First-principles data

Compound & Space group & Case & Method & Remark & Result & lab value \\
\hline
Al4CN2O & I-42m & - & SevenNet-l3i5 (machine-learned potential) & - & VRH shear modulus G 87.12 GPa; aggregate Young's modulus Y (VRH) 223.5 GPa; C$_{11}$ 233.2 GPa; C$_{12}$ 145.8 GPa; C$_{13}$ 133.1 GPa; C$_{33}$ 251.7 GPa & - \\
hexagonal WSi$_2$ & P6$_2$22 & -1% strain applied along the [0001] axis & PET-OMat-S (machine-learned potential) & - & volume 13.6 Å3/atom & unstrained WSi2 (I4/mmm): volume 13.48 Å³/atom (diffraction) \\
tetragonal potassium lanthanum niobium oxide (KLaNb$_2$O$_6$) & I$\bar{4}$2m & - & r2SCAN meta-GGA & - & volume 13.0 Å3/atom & - \\
cubic intermetallic TiRuRhAl & F$\bar{4}$3m & ε$_{biax}$ = -2.4% in the (110) plane & r2SCAN meta-GGA & - & density 8.628 g cm⁻³; average nearest-neighbour interatomic distance 2.555 angstrom; shortest Ti–neighbor distance in the first coordination shell 2.555 angstrom; longest Ti–neighbour distance in the first coordination sphere 2.632 angstrom; lattice strain Δd/d$_0$ of the (110) planes 1.688 % & - \\
tetragonal intermetallic Pd$_4$Ag$_2$ZnGa & P4/mmm & - & DFT (PBEsol) & without LO-TO splitting & maximum zone-center phonon frequency (no LO-TO splitting) 231 cm-1 & - \\
rhombohedral SnSi$_7$C$_8$ & R3m & ε$_{biax}$ = -1% in the (0001) plane & DFT-LDA & - & calculated energy gap 0.53 eV & - \\
L12 Pd$_3$Ti & Pm$\bar{3}$m & ε$_{biax}$ = +2.4% in the (111) plane, all other strains zero & DFT-LDA & doubtful: the average over energy may be far from the value at the Fermi level itself, and can even change the other way & density of states N(E) averaged over approximately E$_F$ ± 0.2 eV 0.615 states/eV per atom; average v$_F$ 1.992 10⁵ m/s & - \\
SrMg2Ta2O8 & R3m & on the lattice of SrMg2V2O8 & r2SCAN+rVV10 & - & calculated energy gap 3.99 eV & - \\
triclinic C$_4$H$_8$N$_{10}$O$_8$ & P$\bar{1}$ & at 6 GPa & HSEsol & - & calculated energy gap 3.53 eV & - \\
monoclinic benzene (C$_6$H$_6$) & P2$_1$/c & - & HSE06+D3(BJ) & doubtful & directionally averaged hole effective mass (harmonic mean) 3.837 mₑ & - \\
orthorhombic hafnium tantalum silicide (Hf$_3$Ta$_3$Si$_4$) & Amm2 & +2% strain applied along the [100] axis & r2SCAN meta-GGA & - & longest Ta–neighbour distance in the first coordination sphere 2.749 angstrom; mean transverse strain ε$_{trans}$ -0.494 % & - \\
MoPO5 & C2/c & - & PBEsol+DMFT & - & highest long-lived on-site d-electron moment in the paramagnetic (PM) phase 0.711 μ_B; instantaneous d-shell moment (maximum over sites) 1.677 μ_B; mass enhancement m*/m 1.852 & - \\
trigonal chromium vanadium zirconium nitride (CrVZrN$_3$) & P3m1 & ε$_{biax}$ = +0.75% in the (0001) plane & DFT (PBEsol) & - & cell length a 3.062 angstrom; c 7.121 angstrom; density 6.784 g cm⁻³; average nearest-neighbour interatomic distance 2.094 angstrom; shortest V–neighbor distance in the first coordination shell 2.068 angstrom; longest V–neighbour distance in the first coordination sphere 2.124 angstrom & - \\
rhombohedral intermetallic BaCa$_2$Cu$_2$Al$_2$ & R$\bar{3}$m & - & MACE-MPA-0 (machine-learned potential) & doubtful: it relaxed to a cell whose proportions differ from the given one's by over 8% & softest optical mode frequency at q = 0 (negative if unstable) 61.60 cm-1 & - \\
rhombohedral intermetallic Pt$_2$ZnSn$_4$ & R$\bar{3}$m & lattice fixed to that of Pt$_2$AuSn$_4$ & DFT (PBEsol) & - & calculated energy gap 0.00 eV & - \\
trigonal sodium lanthanum arsenide (Na$_3$LaAs$_2$) & P$\bar{3}$m1 & - & DFT (PBEsol) & - & compression modulus 41 GPa & - \\
hexagonal intermetallic LuNiPb & P6$_3$mc & at 8 GPa & r2SCAN meta-GGA & - & dilatation ΔV/V -7.745 % & - \\
rhombohedral intermetallic Au$_2$CuSn$_4$ & R$\bar{3}$m & - & HISS & - & volume 22.6 Å3/atom & - \\
tetragonal intermetallic NbAl$_4$ & I4/m & - & mBEEF & - & volume 15.9 Å3/atom & - \\
tetragonal iron rhodium germanide (FeRh$_2$Ge) & I4/mmm & collinear up-up-down state & DFT-LDA & - & net magnetization 0.29 μB/atom & FeRh2Ge (phase not stated): saturation moment per atom 0.547 μB (77 K, in 3 kOe) \\
C4H8N2O2Se & P-1 & +1% biaxial strain in the (010) plane & HSE06+D3 & doubtful & conduction-band effective mass 3.12 mₑ & - \\
cubic Sn$_4$Cu$_4$Pt$_3$NiSc$_4$ & P$\bar{4}$3m & ε$_{biax}$ = +2% in the (001) plane & mBEEF & - & calculated energy gap 0.00 eV & - \\
tetragonal copper indium tin telluride (CuInSnTe$_4$) & I$\bar{4}$ & - & GW (G₀W₀@r2SCAN) & - & calculated direct band gap 1.052 eV & - \\
monoclinic Sr$_5$N$_2$Se$_2$ & C2/m & ε$_{biax}$ = -3% in the (001) plane & r2SCAN meta-GGA & - & calculated direct band gap 1.219 eV & - \\